We ran r2SCAN on LaTiAsH (#129) and found that its magnetic moment per atom is 0.00 μ_B/atom. When beryllium carbonate (#40) (gap: HSE06, wavelength: 589, thickness: 500) is calculated with r2SCAN with independent particles and HSE06's gap, the ion-clamped dielectric constant within the independent-particle approximation (IPA) is 2.40. We ran PBE on YCo5 (P6/mmm) and found that its largest local moment is 1.59 μ_B, its saturation magnetisation μ_0M_s is 1.00 T, its magnitude of the spin polarization at the Fermi level is 80 % and its energy of the lowest non-ferromagnetic order relative to the ferromagnetic state is 69 meV per magnetic atom. Experimentally, it has an ordered moment of 1.72 μB (for Co, polarized neutron diffraction) and a saturation magnetisation of 1.06 T (hexagonal). When NaMn2SbTe (P4mm) is calculated with r2SCAN, the computed lowest direct bandgap is 1.34 eV. When 4H-lead iodide (#186) is calculated with r2SCAN+rVV10, the magnetic moment per atom is 0.00 μ_B/atom. When YInSe2 (#166) is calculated with r2SCAN+rVV10, the ρ_calc is 5.36 g/cm^3, the energy relative to competing phases is 33 meV per atom and the cohesive energy (E_coh) is 4.60 eV atom⁻¹. When SrV2H6 (#227) is calculated with r2SCAN, the degree of spin polarisation of a current flowing in the best direction is 0.0 %, the maximum altermagnetic spin splitting is 0.00 eV, the avg. altermagnetic splitting ΔE_avg is 0.000 eV and the altermagnetic (AM) stabilisation energy ΔE = min(E_non-AM) − min(E_AM) is 0.0 meV per magnetic atom. We ran r2SCAN on Co7Pd (#123) and found that its formation energy is 0.02 eV atom⁻¹.